At the MACE-MPA-0 (machine-learned potential) level, ordered Hf0.5Zr0.5Cr2 (P-3m1) shows an incompressibility of 187 GPa. At the r2SCAN+D3(BJ) level, SiS2 (I4/mcm) (constrained to the SiSe2 lattice) shows a hole conductivity effective mass (directional harmonic mean) of 1.988 m0. At the DFT (r2SCAN) level, MgPb4SSe4 (I4/m) (at 1.5 GPa) shows a CBM effective mass of 0.22 m0. At the rSCAN level, IrNi3Si2 (P-6m2) (remark: doubtful: it includes the strain energy of another functional's geometry) shows an E_f of -0.43 eV per atom. According to rVV10, Mo2Ru (P-3m1) has a density of states within about 0.2 eV of the Fermi energy of 1.211 states/eV per atom. At the DFT-LDA level, PdPt3Si4 (Cm) (remark: doubtful: it includes the strain energy of another functional's geometry) shows an E_f of -0.71 eV per atom. At the DFT-LDA level, MnO2 (Pnnm) (+1.5% biaxial strain in the (001) plane) shows a density of states within about 0.2 eV of the Fermi energy of 0.271 states/eV per atom and a maximum local spin moment of 2.579 μ_B. Experimentally, unstrained MnO2 (P42/mnm) has an ordered moment of 2.34 μB (for Mn). At the DFT (PBEsol) level, Mg2HfTiN4 (P1) shows an E_f of -1.54 eV per atom. At the MACE-MPA-0 (machine-learned potential) level, LaY2Sc3O9 (Cm) shows an E_f of -3.57 eV per atom. According to DFT (r2SCAN), HfGeSe (P4/nmm) has a volume per atom of 18.7 Å³ per atom. In the lab, it shows a volume of 18.61 Å³/atom (diffraction). At the DFT (PBEsol) level, ZrTi2SnS8 (C2/m) (+4.5% shear strain between [010] and [001]) shows a density of states within about 0.4 eV of the Fermi energy of 0.216 states/eV per atom, a strain energy of 2.388 meV/atom and a shear stress τ of 0.802 GPa. According to PET-OMat-S (machine-learned potential), Ta5W2 (C2/m) (-1.5% (001) biaxial strain, out-of-plane dimension fixed) has a strain energy of 11.65 meV/atom and a mean biaxial stress (tension positive) of -7.322 GPa. According to BEEF-vdW, RbCaCl3 (P4/mbm) (remark: doubtful: it includes the strain energy of another functional's geometry) has an E_f of -2.45 eV per atom. At the DFT (PBEsol) level, Ca2PdCuP2 (P-6m2) ((0001)-plane biaxial strain: +2%) shows a volume per atom of 19.2 Å³ per atom. According to sX-LDA, C3I6 (P-1) has a calculated band gap E_g of 1.27 eV. According to DFT-LDA, ordered Ga0.4Al0.6As0.2Sb0.8 (Cm) (remark: doubtful: it includes the strain energy of another functional's geometry) has an E_f of -0.18 eV per atom. According to PET-OMat-S (machine-learned potential), Pt3Ti2CuAl6 (Cmmm) has an E_f of -0.68 eV per atom. At the hybrid DFT (HSE06) level, AgGaO2 (Pna21) (+0.5% biaxial strain in the (100) plane) shows a calculated band gap E_g of 1.83 eV. In the lab, unstrained AgGaO2 (Pna21) shows a band gap of 2.2 eV (powder). According to SevenNet-l3i5 (machine-learned potential), YbPt5 (Cm) ((001)-plane biaxial strain: -2%) (remark: doubtful: the cells may differ in a second way, such as a distortion that only some of them made, so their differences needn't come from the stated change) has a volume per atom of 17.8 Å³ per atom. According to hybrid DFT (HSE06), HfTaTeSSe2 (Pm) ((001)-plane biaxial strain: +2.4%) has a calculated band gap E_g of 0.00 eV. At the hybrid DFT (HSE06) level, Pd2NiSi4 (C2/m) (-1.6% [100] uniaxial strain) shows a calculated band gap E_g of 0.00 eV. According to MS1, Fe2Ni3Ge (P-3m1) (remark: doubtful: the cells may differ in a second way, such as a distortion that only some of them made, so their differences needn't come from the stated change) has a density of states within about 0.4 eV of the Fermi energy of 0.599 states/eV per atom, a spin polarization near the Fermi level of -34.12 % and a maximum local spin moment of 2.933 μ_B. At the PBEsol+DMFT level, MoReTe4 (P-6m2) shows a largest persistent d-electron local moment in the paramagnet of 0.115 μ_B, a maximum short-time (τ = 0) d-shell moment of 1.800 μ_B and a m*/m_band of 1.021. According to MEAM (force field), Mn6Co7 (R-3m) has a lowest Γ-point phonon frequency excluding acoustic modes (imaginary reported as negative) of 72.75 cm-1.